* Ba₃ZnSi₂ in P2₁/c, #14: r2SCAN meta-GGA mean atomic volume 37.7 A^3/atom
* Ti₄Au₃Zn₂ in C2/m, #12: r2SCAN meta-GGA mean atomic volume 16.2 A^3/atom
* ZnMo₂O₇ in P2₁, #4: r2SCAN meta-GGA mean atomic volume 15.0 A^3/atom
* Zn₃Mn₉O₁₆ in P-4m2, #115: r2SCAN+U mean atomic volume 10.9 A^3/atom
* BaCr3(BO3)4 in R32: r2SCAN+U mean atomic volume 10.2 A^3/atom
* Mg₂PaNpO₈ in Cmmm, #65: r2SCAN meta-GGA mean atomic volume 12.7 A^3/atom
* Cu₃Si in P6₃/mmc, #194: r2SCAN meta-GGA mean atomic volume 12.5 A^3/atom
* Sc₃CuGa₅ in P-62m, #189: r2SCAN meta-GGA mean atomic volume 17.0 A^3/atom
* Mg₂WMoN₄ in P-6m2, #187: r2SCAN meta-GGA mean atomic volume 9.7 A^3/atom
* La₂CoPt₃Si₄ in P-4m2, #115: r2SCAN meta-GGA mean atomic volume 17.9 A^3/atom
* V3O3(PO4)2 in P21/c: r2SCAN+U mean atomic volume 12.5 A^3/atom
* orange HgI₂ in I4₁/amd, #141: r2SCAN+rVV10 mean atomic volume 40.2 A^3/atom [measured: volume 39.68 Å³/atom (diffraction)]
* Sc₂I₃Cl in C2/m, #12: r2SCAN+rVV10 mean atomic volume 31.3 A^3/atom
* TbBi₂O₄Cl in P4/mmm, #123: r2SCAN meta-GGA mean atomic volume 16.8 A^3/atom [measured: volume 16.63 Å³/atom (diffraction)]
* Sc₆Pt₂C in P2₁/c, #14: r2SCAN meta-GGA mean atomic volume 19.4 A^3/atom
* CaMg₂Al₆O₁₂ in P-6, #174: r2SCAN meta-GGA mean atomic volume 8.8 A^3/atom
* Sc₅Cu₂Bi in I4/mcm, #140: r2SCAN meta-GGA mean atomic volume 21.0 A^3/atom
* CaTa2Ru3 in P4/mmm: r2SCAN meta-GGA mean atomic volume 17.2 A^3/atom
* Gd₅Si₄ in Pnma, #62: r2SCAN meta-GGA mean atomic volume 24.0 A^3/atom [measured: volume 23.73 Å³/atom (298 K, diffraction)]
* MgMnRh₂C in P4/mmm, #123: r2SCAN meta-GGA mean atomic volume 13.1 A^3/atom
* Ba₃SrCa₅ in P6₃/mcm, #193: r2SCAN meta-GGA mean atomic volume 51.4 A^3/atom
* RbNbMoO6 in P3: r2SCAN meta-GGA mean atomic volume 16.7 A^3/atom
* Ti₂Co₂Rh₂ZnAl in P-4m2, #115: r2SCAN meta-GGA mean atomic volume 13.2 A^3/atom
* TlCdZnCl5 in C2/c: r2SCAN+rVV10 mean atomic volume 26.8 A^3/atom
* Ba₂Ag₂Se₃ in C2/m, #12: r2SCAN+rVV10 mean atomic volume 28.0 A^3/atom
* Rb₅OBrCl₂ in Immm, #71: r2SCAN+rVV10 mean atomic volume 34.4 A^3/atom
* ScNi₂Sb₂ in P4/nmm, #129: r2SCAN meta-GGA mean atomic volume 18.7 A^3/atom
* Ag2V3PoS6 in P-62m: r2SCAN meta-GGA mean atomic volume 18.4 A^3/atom
* LuCu₄Al₈ in I4/mmm, #139: r2SCAN meta-GGA mean atomic volume 14.8 A^3/atom
* LaAuIn4 in Cmcm: r2SCAN meta-GGA mean atomic volume 25.1 A^3/atom
* CaZn₃ in Pnma, #62: r2SCAN meta-GGA mean atomic volume 18.8 A^3/atom
* Ba₂Ir₃Sn₅ in Ibam, #72: r2SCAN meta-GGA mean atomic volume 24.4 A^3/atom